Within r2SCAN+DMFT at 600 K with a fixed double counting, Fe₁₇Th₂ (R3̄m, rhombohedral) is found to have a visible light transmittance of a 10 nm metal film (DMFT) of 19 %, a band gap in the paramagnetic state (DMFT optics) of 0.0 eV, a ratio of DMFT to DFT optical spectral weight up to 0.5 eV of 82 %, an α(5000 nm) from DMFT of 31.8 per μm, a R(5000 nm) from DMFT of 86 % and a share of incident solar energy absorbed by a flat surface in DMFT of 32.5 %. Within r2SCAN, Sr3CrO6 (Cmc21) (remark: without LO-TO splitting) is found to have an ω_max(Γ) of 923 cm-1. Within r2SCAN, the (332̄) Li₄MnSe₇Sn₂ surface (Cc, monoclinic) is found to have a γ_surf of 0.37 J/m^2. Ta2Ir6B (Fm-3m) was studied in Eliashberg theory (on r2SCAN's linear response, with PBEsol's spin-orbit correction), where its Sommerfeld coefficient γ (r2SCAN, SOC-corrected where applicable) equals 14.06 mJ/(mol K²), its Tc (anisotropic Eliashberg, r2SCAN, any SOC correction included) equals 0.4 K, its r2SCAN electron-phonon coupling constant λ including any spin-orbit correction equals 0.42, its isotropic Eliashberg Tc (r2SCAN, SOC-corrected where applicable) equals 0.4 K, its r2SCAN London penetration depth λL in the clean limit, including any SOC correction equals 64 nm and its r2SCAN superconducting coherence length in the clean limit, including any spin-orbit correction equals 1030 nm. the (112̄8) CdGdSn surface (P6₃/mmc, hexagonal) was studied in r2SCAN, where its workfunction equals 4.00 eV. AuLuO₂ (R3̄m, rhombohedral) was studied in r2SCAN, where its electronic part of the relative permittivity at the r²SCAN level equals 5.45. Se₂Ta₅ (I4/mmm, tetragonal) was studied in vdW-DF-cx, where its heat of formation equals -0.41 eV/atom. Au₂Tm (I4/mmm, tetragonal) was studied in r2SCAN (remark: 4f moments left out), where its net magnetic moment μ equals 0.00 μ_B/atom. Within r2SCAN+U, Na₂Ni₃O₆ (C2/m, monoclinic) is found to have a net magnetic moment μ of 0.00 μ_B/atom. Within HSE06, In₂O₆SnZn (R3, rhombohedral) is found to have a calculated electronic band gap of 3.01 eV. Within isotropic Eliashberg theory in PBEsol, BaIn₃Pd₂ (Cmcm, orthorhombic) is found to have a superconducting critical temperature Tc from the isotropic Eliashberg equations of 0.3 K. Within r2SCAN, Ag₃Sb (Pmmn, orthorhombic) is found to have a heat of formation of 0.04 eV/atom. Experimentally, it has a formation enthalpy of -0.5199 kJ/mol (powder). ZnSn3Nb2O9 (Cm) (gap: HSE06, wavelength: 589, thickness: 500) was studied in r2SCAN with independent particles and HSE06's gap, at 589 nm, where its n at 589 nm (for ħω < direct Eg) equals 2.428 and its birefringence Δn at 589 nm for a photon energy below the direct gap equals 0.069. Br₂Er₂Si (P3̄m1, trigonal) (temperature: 300, mass of: Si, mass: 72.6) was studied in Boltzmann equation in r2SCAN+rVV10, with Si's mass set to 72.6 (remark: without scattering by electrons), where its κl,avg (300 K, BTE, r2SCAN, mass of one element modified) equals 5.71 W/m-K, its largest eigenvalue of κ_lat (r2SCAN, phonon BTE, T = 300 K, one element's mass altered) equals 8.15 W/m-K, its lowest directional κL at 300 K (r2SCAN, phonon BTE, mass of one element altered) equals 0.82 W/m-K, its ratio of κph along the most conductive direction to that along the least conductive at 300 K with one element assigned a different mass (Boltzmann transport, r²SCAN meta-GGA) equals 9.92, its mean phonon thermal conductivity of the isotopically pure crystal at 300 K from the Boltzmann transport equation in r2SCAN, with the mass of one element altered equals 5.80 W/m-K and its lattice thermal conductivity along the a axis at 300 K from the Boltzmann transport equation in r2SCAN with the atomic mass of one element changed equals 8.15 W/m-K. Within r2SCAN, the (10-10) surface of TmScIn (P63/mmc) is found to have a workfunction of 3.30 eV. ordered CdSe₀.₅S₀.₅ (Pna2₁, orthorhombic) was studied in r2SCAN+rVV10, where its volume equals 26.7 A^3/atom. Within r2SCAN, the (310) BeO₃Zn₂ surface (Cmc2₁, orthorhombic) is found to have a γ_surf of 1.22 J/m^2. MgNi4O8 (R-3m) was studied in Boltzmann equation in r2SCAN+U, where its coherence fraction κC/κL at 600 K (r2SCAN+U, BTE) equals 4.20 % and its average phonon linewidth-to-frequency ratio at 600 K from the Boltzmann transport equation with r2SCAN+U equals 1.49 %. the (112̄0) Co₅GeMn₆ surface (P3m1, trigonal) was studied in r2SCAN, where its γ_surf equals 2.16 J/m^2. Within r2SCAN+rVV10, RbHg2Br5 (P21/m) is found to have a calculated electronic band gap of 2.25 eV. Within r2SCAN, the (0001) Co₄Fe₃Ga surface (R3̄m, rhombohedral) is found to have a γ_surf of 2.48 J/m^2. HgGa4As4Se (R3m) was studied in r2SCAN, where its net magnetic moment μ equals 0.00 μ_B/atom. Within derived from AMSET without the carriers' screening of phonons (r2SCAN's bands fitted to HSE06's, with spin-orbit coupling), and from the phonons' Boltzmann equation (r2SCAN), KH (Fm-3m) is found to have a peak n-type ZT at 900 K with the lattice thermal conductivity scaled from 300 K of 0.296. Within r2SCAN, the (011) MgO₅Te₂ surface (Pbcn, orthorhombic) is found to have a γ_surf of 0.52 J/m^2.